DFT results

Q: What does LDA give for YbAgGe [No. 189]?
A: The spin moment at the Yb site is 0.00 μB.
In the lab, it shows an ordered moment of 1.62 μB (for Yb, neutron diffraction).

Task: estimate the BEEF-vdW result for ytterbium vanadate [No. 141].
Answer: spin moment at the Yb site 0.77 μB

Q: What does OFR2 give for rock-salt ytterbium(III) phosphide?
A: The spin moment at the Yb site is 0.00 μB.
In experiments on it, the ordered moment is 0.79 μB (for Yb).

Task: estimate the r2SCAN0 result for KYbSiS<sub>4</sub> [No. 4].
Answer: spin moment at the Yb site 0.99 μB

Task: estimate the r2SCAN+D3 result for KYbW2O8 [C2/c].
Answer: spin moment at the Yb site 0.96 μB

Task: estimate the LDA result for Ba2YbTaO6 [Fm-3m].
Answer: spin moment at the Yb site 0.82 μB

Q: What does PBE0 give for BaYb<sub>2</sub>CuO<sub>5</sub> [No. 62]?
A: The spin moment at the Yb site is 0.99 μB and the spin moment at the Cu site is 0.71 μB.

Q: What does vdW-DF-cx give for NaYbP<sub>2</sub>S<sub>6</sub> [No. 2]?
A: The spin moment at the Yb site is 0.52 μB.

Q: What does vdW-DF-cx give for NaYbS<sub>2</sub> [No. 166]?
A: The spin moment at the Yb site is 0.50 μB.

Q: What does r²SCAN give for YbAs [Fm-3m]?
A: The spin moment at the Yb site is 0.44 μB.
In the lab, YbAs (Fm-3m) shows an ordered moment of 0.82 μB (for Yb).

Q: What does AM05 give for pyrochlore ytterbium dititanate?
A: The spin moment at the Yb site is 0.76 μB.
In the lab, Yb2Ti2O7 (Fd-3m) shows an ordered moment of 0.95 μB (for Yb, at 0.06 K, by neutron diffraction, on a powder).

Task: estimate the revTPSS result for ytterbium(III) phosphate [No. 141].
Answer: spin moment at the Yb site 0.87 μB